First-principles data

| Crystal | Symmetry | Case | Theory | Remark | Result | observed |
|---|---|---|---|---|---|---|
| SbTeSe | C2/m, monoclinic | - | r2SCAN | - | volume 31.7 Å³ per atom | - |
| Cd3BeTe4 | I-42m, tetragonal | - | TPSSh | - | volume 31.8 Å³ per atom | - |
| Sc4SiGeS2 | I-4m2 | - | PBEsol | - | bulk modulus 93 GPa | - |
| MgCd2Hg2Se5 | I-4m2 | - | PET-OMat-S (machine-learned potential) | - | energy of formation -0.57 eV per atom | - |
| InZnAgTi | Cmm2, orthorhombic | - | HSE06 | - | volume 17.5 Å³ per atom | - |
| Rh2Sr2GeSi | P4mm, tetragonal | - | HSE06 | doubtful: it includes the strain energy of another functional's geometry | energy of formation -0.86 eV per atom | - |
| AuSr2P | R-3m, rhombohedral | - | PET-OMat-S (machine-learned potential) | - | energy of formation -0.92 eV per atom | - |
| AgRb3O2 | Ibam, orthorhombic | - | rev-vdW-DF2 | doubtful: it includes the strain energy of another functional's geometry | energy of formation -1.01 eV per atom | - |
| zinc telluride | R-3m, rhombohedral | - | r²SCAN+D3(BJ) | doubtful: two programs disagree under rev-vdW-DF2 | lattice constant c 21.07 Å | - |
| AlGa5P4As2 | P3m1, trigonal | - | PET-MAD-S 1.6 (machine-learned potential) | - | shear modulus (Hill average) 45.41 GPa; Young's modulus (Hill average) 112.8 GPa; elastic constant C11 138.3 GPa; elastic constant C12 47.43 GPa; elastic constant C13 26.64 GPa; elastic constant C33 177.2 GPa | - |
| In2AgNb | P4/mmm, tetragonal | - | r²SCAN+SOC | - | volume 19.3 Å³ per atom | - |
| SnO | Pca21 | at 2 GPa | LDA | - | lowest optical phonon at the zone centre (negative if imaginary) 87.42 cm⁻¹ | - |
| BaSrCd2O2S2 | P3m1 | - | MACE-MPA-0 (machine-learned potential) | - | shear modulus (Hill average) 19.01 GPa; Young's modulus (Hill average) 50.55 GPa; elastic constant C11 77.38 GPa; elastic constant C12 38.00 GPa; elastic constant C13 35.79 GPa; elastic constant C33 70.85 GPa | - |
| ZnHgMgSe3 | P3m1, trigonal | - | PBEsol | without LO-TO splitting | top optical phonon 290 cm⁻¹ | - |
| spinel cadmium indate | Fd-3m, cubic | -2% biaxial strain parallel to (110) | HSE03 | - | calculated band gap 2.33 eV | - |
| Pt3NbS8 | P-3m1, trigonal | lattice fixed to that of NbSn3S8 | rVV10 | - | density of states within about 0.4 eV of the Fermi level 0.338 states/eV per atom | - |
| K2RbNaOI2 | I4mm, tetragonal | - | PBEsol | - | elastic constant C33 27.47 GPa; elastic constant C44 3.43 GPa; Poisson's ratio (Hill average) 0.303; longitudinal speed of sound in a polycrystal 2.716 km/s; transverse speed of sound in a polycrystal 1.443 km/s; elastic Debye temperature 149.1 K | - |
| Sr5CaO6 | C2/m | - | r²SCAN+D3(BJ)-ATM | doubtful | mean electron mass 0.52 electron masses | - |
| Zn2CuTi3 | P4mm, tetragonal | - | PBEsol | - | calculated band gap 0.00 eV | - |
| PdSrAs | P6_3/mmc, hexagonal | - | HSE06 | - | lowest optical phonon at the zone centre (negative if imaginary) 60.96 cm⁻¹ | - |
| BiBaO2Cl | I4mm, tetragonal | - | HSE06 | - | calculated smallest direct gap 3.627 eV | BiBaO2Cl (Cmcm): band gap = 3.71 eV (powder, UV-vis diffuse reflectance) |
| NbLi3S3Te | R3m, rhombohedral | - | PBEsol | - | volume 28.6 Å³ per atom | - |
| strontium stannate | Imma, orthorhombic | shear strain of +1.5% between the [010] and [100] directions | r2SCAN | - | static permittivity 17.3 | unstrained SrSnO3 (perovskite, Pnma): static permittivity = 18 (ceramic, 293 K, at 1 MHz) |
| Cd5Se3Te2 | Imm2 | +1.6% biaxial strain in the (010) plane, other dimensions held | HSE06 | without LO-TO splitting | top optical phonon 181 cm⁻¹ | - |